Computed values

UCu2P2O10 in C2/m, No. 12, +3% biaxial strain in the (010) plane by DFT-HSE06 → magnetization M 0.00 Bohr magnetons per atom
awaruite (Ni3Fe), +4.5% biaxial strain in the (111) plane, other dimensions held by DFT-r2SCAN → magnetization M 1.35 Bohr magnetons per atom [measured: unstrained Ni3Fe (Cu3Au type, Pm-3m): saturation moment per atom 1.2 μB (0 K, ordered state)]
KPrO2 in R-3m, No. 166 by MS-PBEl → magnetization M 0.50 Bohr magnetons per atom
MnRh7 in Fm-3m by BEEF-vdW → magnetization M 0.00 Bohr magnetons per atom
CrAg2 in Cmcm, No. 63, on the lattice of CrPt2 by DFT-r2SCAN → magnetization M 1.38 Bohr magnetons per atom
NpNi2Ge2 in I4/mmm by rVV10 (remark: not the ground state) → magnetization M 0.80 Bohr magnetons per atom
MgFePd6 in P4/mmm, No. 123 by DFT-HSE06 → magnetization M 0.61 Bohr magnetons per atom
α-NiMoO4, +1.6% biaxial strain in the (001) plane by r²SCAN+rVV10 → magnetization M 0.33 Bohr magnetons per atom
PuSb in Fm-3m, +1.5% biaxial strain in the (001) plane by DFT-r2SCAN → magnetization M 2.50 Bohr magnetons per atom [measured: unstrained PuSb (Fm-3m): saturation moment per atom 0.34 μB (single crystal, 5 K, SQUID magnetization)]
MoFeIrGe in F-43m, No. 216 by PBEsol+SOC (remark: not the ground state) → magnetization M 0.57 Bohr magnetons per atom
Ta2Cr2AlC3 in P6_3/mmc, No. 194, +1% biaxial strain in the (0001) plane by PBEsol+SOC → magnetization M 0.25 Bohr magnetons per atom
Fe6In2N in Fm-3m, No. 225 by PBEsol+SOC → magnetization M 1.11 Bohr magnetons per atom